Crystal	Space group	System	experiment	Method	Average volume per atom [Å³ per atom]
TaPt₃S₆Se₂	P2/m	(100) biaxial strain, ε = +1%	-	PBE+D3(BJ)	19.1
Mn₂OS	P6̄m2	pressure: 10 GPa	-	DFT (PBEsol)	10.0
HfZr₂GeO₈	P4̄2m	pressure: 7.5 GPa	-	PET-OMat-S (machine-learned potential)	10.6
AsSb₃SeTe₅	Cm	-	-	PBE+D3(BJ)	29.1
HfZr₂TiN₄	Cccm	-	-	BLYP	11.9
sinoite (Si₂N₂O)	-	-	volume = 11.70 Å³/atom (diffraction)	PET-MAD-S 1.6 (machine-learned potential)	11.9
Ge2Sc2Te5	P-3m1	P-3m1 order with 29% unlike pairs	-	rev-vdW-DF2	28.5
δ3-MoN	-	-	volume = 10.01 Å³/atom (diffraction)	PET-OMat-S (machine-learned potential)	10.1
β-SiC	-	(111) biaxial strain, ε = -1%	unstrained SiC (F-43m): volume = 10.35 Å³/atom (diffraction)	GFN1-xTB (tight binding)	11.1
edgarbaileyite (Hg₆Si₂O₇)	-	-	volume = 16.74 Å³/atom (diffraction)	PBE+D3(BJ)	17.2
MgZn3Se4	P3m1	+4.5% biaxial strain in the (0001) plane	-	PBEsol+D3(BJ)	24.4
InGa₃Se₂S₂	P3m1	-3% [11̄00] uniaxial strain	-	MACE-MPA-0+D3(BJ) (machine-learned potential)	24.3
PtCuAl	F4̄3m	-	-	DFT (LDA)	15.8
Fe₃PtNi	P4mm	-	-	DFT (PBEsol)	12.0
Ge₃Si₈C	Cm	-3% [100] uniaxial strain	-	GFN1-xTB (tight binding)	21.1
TiWO₅	Pm	-1.2% [001] uniaxial strain	-	DFT (PBEsol)	11.8
Ag5CuSn2	Pm	+1% uniaxial strain along [100]	-	PET-OMat-S (machine-learned potential)	18.7
Sn2C3	R-3m	-	-	rVV10	15.0
fluorite RuO₂	-	pressure: 3 GPa	RuO2 (P42/mnm) at ambient pressure: volume = 10.46 Å³/atom (diffraction)	DFT (PBE)	9.3
MgCdTe2	P3m1	at 2 GPa	-	SevenNet-l3i5 (machine-learned potential)	33.7
TaNb₅Mo₆Al₄	C2	(001) biaxial strain, ε = -2.4%	-	SevenNet-l3i5 (machine-learned potential)	16.0
La₂IrSn₄	Amm2	(010) biaxial strain, ε = +1%	-	DFT (PBE)	27.6
In₄Al₂P₅Sb	Pm	-1.5% [001] uniaxial strain	-	DFT (PBEsol)	24.7
W₃Ag	Pm3̄m	-	-	DFT (LDA)	15.3